Q: What does PBE+U give for Pt3V4O13 (space group R3m)?
A: The lattice constant a is 7.073 Å and the cell length c is 19.34 Å.

Task: estimate the PBE result for FeCoHfSi2 (space group Pbcm).
Answer: lattice constant a 7.387 Å, unit-cell parameter b 6.964 Å and cell length c 5.064 Å

Task: estimate the r2SCAN result for γ-HMnO2 (at 16 GPa).
Answer: lattice constant a 5.098 Å, unit-cell parameter b 5.021 Å, cell length c 5.155 Å, ρ 4.827 g cm⁻³, mean nearest-neighbour (NN) spacing 1.344 Å and min. H–1NN distance 1.047 Å
In experiments on HMnO2 (P21/c), a = 5.3, b = 5.278, c = 5.307 Å (on the paper's own axes). In experiments on HMnO2 (monoclinic, P21/c) at ambient pressure, the density is 4.3 g/cm³ (298 K).

Task: estimate the PBEsol result for Co3NiSi8 (space group Pmmm).
Answer: lattice constant a 3.761 Å, unit-cell parameter b 5.324 Å, cell length c 7.530 Å, ρ 5.068 g cm⁻³ and mean nearest-neighbour (NN) spacing 2.293 Å

Q: What does PBEsol give for In2AlAs2Sb (space group P3m1) (-2.4% biaxial strain in the (0001) plane)?
A: The lattice constant a is 4.206 Å, the cell length c is 10.75 Å, the ρ is 5.327 g cm⁻³, the mean nearest-neighbour (NN) spacing is 2.564 Å, the min. Sb–1NN distance is 2.715 Å and the longest Sb–neighbour distance in the first coordination sphere is 2.795 Å.

Q: What does PBEsol give for IrAgCd4In2 (space group R3m)?
A: The lattice constant a is 4.755 Å, the cell length c is 23.29 Å, the ρ is 10.70 g cm⁻³ and the mean nearest-neighbour (NN) spacing is 2.846 Å.

Q: What does PBEsol give for Ge2SnTiO6 (space group Fm-3m) (at 3 GPa)?
A: The lattice constant a is 7.810 Å, the ρ is 5.687 g cm⁻³, the mean nearest-neighbour (NN) spacing is 2.087 Å and the average Ge-site bond length (12 nearest neighbors) is 2.762 Å.

Q: What does PBE give for HfSn3O8 (space group P-4m2) (at 8 GPa)?
A: The lattice constant a is 3.558 Å, the cell length c is 10.62 Å, the ρ is 8.187 g cm⁻³, the mean nearest-neighbour (NN) spacing is 2.040 Å, the min. O–1NN distance is 2.030 Å and the longest O–neighbour distance in the first coordination sphere is 2.047 Å.

Q: What does PBE give for DySmMn8C2 (space group P6/mmm)?
A: The lattice constant a is 5.173 Å and the cell length c is 6.811 Å.

Q: What does PBE give for Ca3SiO (space group Imma) (-1% biaxial strain in the (001) plane)?
A: The lattice constant a is 6.607 Å, the unit-cell parameter b is 9.348 Å, the cell length c is 6.741 Å, the ρ is 2.622 g cm⁻³, the mean nearest-neighbour (NN) spacing is 2.502 Å and the min. Ca–1NN distance is 2.358 Å.
Measurements on Ca3SiO (Imma) find a = 6.67, b = 9.43, c = 6.67 Å (powder X-ray diffraction, on the paper's own axes).

Task: estimate the PBEsol result for KMoS2 (space group P-1) (-2% uniaxial strain along [100]).
Answer: lattice constant a 6.620 Å, unit-cell parameter b 6.877 Å, cell length c 7.506 Å, ρ 4.398 g cm⁻³, mean nearest-neighbour (NN) spacing 2.537 Å and min. S–1NN distance 2.359 Å

Q: What does LDA give for Al3PAs2 (space group I-4m2)?
A: The lattice constant a is 3.946 Å, the cell length c is 16.70 Å, the ρ is 3.342 g cm⁻³, the mean nearest-neighbour (NN) spacing is 2.406 Å, the min. Al–1NN distance is 2.378 Å and the longest Al–neighbour distance in the first coordination sphere is 2.434 Å.

Q: What does PBEsol give for CdZnSn2O6 (space group R3)?
A: The lattice constant a is 5.406 Å, the cell length c is 14.39 Å, the ρ is 6.993 g cm⁻³ and the mean nearest-neighbour (NN) spacing is 2.061 Å.

Task: estimate the PBEsol result for KLiBi2O6 (space group R32) (-2% uniaxial strain along [1-100]).
Answer: lattice constant a 5.666 Å, cell length c 14.36 Å, ρ 6.903 g cm⁻³, mean nearest-neighbour (NN) spacing 2.137 Å, min. Bi–1NN distance 2.079 Å and longest Bi–neighbour distance in the first coordination sphere 2.153 Å

Task: estimate the PBE result for AuHgPb8 (space group C222).
Answer: lattice constant a 7.145 Å, unit-cell parameter b 12.19 Å, cell length c 7.154 Å, ρ 10.95 g cm⁻³ and mean nearest-neighbour (NN) spacing 3.019 Å

Task: estimate the r2SCAN result for LaPd5 (space group P6/mmm) (+3% biaxial strain in the (0001) plane).
Answer: lattice constant a 5.508 Å, cell length c 4.350 Å, ρ 9.747 g cm⁻³, mean nearest-neighbour (NN) spacing 2.775 Å, min. Pd–1NN distance 2.694 Å and longest Pd–neighbour distance in the first coordination sphere 2.754 Å
As measured, unstrained LaPd5 (P6/mmm) has a = 5.3, c = 4.431 Å (diffraction).

Q: What does PBEsol give for Ba2GeO4 (space group Pnma) (at 6 GPa)?
A: The lattice constant a is 7.436 Å, the unit-cell parameter b is 5.716 Å, the cell length c is 10.14 Å, the ρ is 6.341 g cm⁻³, the mean nearest-neighbour (NN) spacing is 1.981 Å and the average Ge-site bond length (4 nearest neighbors) is 1.754 Å.
In the lab, Ba2GeO4 (orthorhombic, Pnma) at ambient pressure shows a density of 5.71 g/cm³.

Q: What does LDA give for Mn2PtNi (space group Pmmm) (+1.5% biaxial strain in the (001) plane) (remark: doubtful)?
A: The lattice constant a is 2.587 Å, the unit-cell parameter b is 3.651 Å, the cell length c is 4.934 Å, the ρ is 12.96 g cm⁻³, the mean nearest-neighbour (NN) spacing is 2.263 Å and the min. Pt–1NN distance is 2.467 Å.

Task: estimate the PBEsol result for Ti3C2 MXene (space group P63/mmc) (at 2 GPa).
Answer: lattice constant a 3.030 Å, cell length c 14.90 Å, ρ 4.701 g cm⁻³, mean nearest-neighbour (NN) spacing 2.070 Å, min. C–1NN distance 2.046 Å and longest C–neighbour distance in the first coordination sphere 2.167 Å

Task: estimate the PBE result for hafnia (space group Pca21) (+1% biaxial strain in the (001) plane).
Answer: lattice constant a 5.320 Å, unit-cell parameter b 5.098 Å, cell length c 5.052 Å, ρ 10.20 g cm⁻³, mean nearest-neighbour (NN) spacing 2.073 Å and min. Hf–1NN distance 2.047 Å
Experiment gives unstrained HfO2 (phase not stated) a density of 10.01 g/cm³.

Q: What does PBE give for ordered Ge0.1Si0.9 (space group R3m) (-2.25% biaxial strain in the (0001) plane)?
A: The lattice constant a is 3.799 Å, the cell length c is 48.00 Å, the ρ is 2.703 g cm⁻³, the mean nearest-neighbour (NN) spacing is 2.343 Å, the min. Ge–1NN distance is 2.360 Å and the longest Ge–neighbour distance in the first coordination sphere is 2.416 Å.

Q: What does PBE give for BePdF6 (space group R-3) (-3.6% biaxial strain in the (0001) plane)?
A: The lattice constant a is 4.641 Å, the cell length c is 13.03 Å, the ρ is 4.704 g cm⁻³, the mean nearest-neighbour (NN) spacing is 1.783 Å, the min. Be–1NN distance is 1.760 Å and the longest Be–neighbour distance in the first coordination sphere is 1.760 Å.

Q: What does PBE give for cadmium metavanadate (space group Fm-3m) (at 10 GPa)?
A: The lattice constant a is 7.373 Å, the ρ is 5.142 g cm⁻³, the mean nearest-neighbour (NN) spacing is 1.928 Å, the min. V–1NN distance is 1.843 Å, the longest V–neighbour distance in the first coordination sphere is 1.843 Å and the volume change is -4.610 %.
Experiment gives CdV2O6 (C2/m) at ambient pressure a density of 4280 kg/m³.

Task: estimate the PBEsol result for In4PAs2Sb (space group R3m).
Answer: lattice constant a 4.343 Å, cell length c 42.67 Å, ρ 5.444 g cm⁻³, mean nearest-neighbour (NN) spacing 2.627 Å, min. In–1NN distance 2.556 Å and longest In–neighbour distance in the first coordination sphere 2.814 Å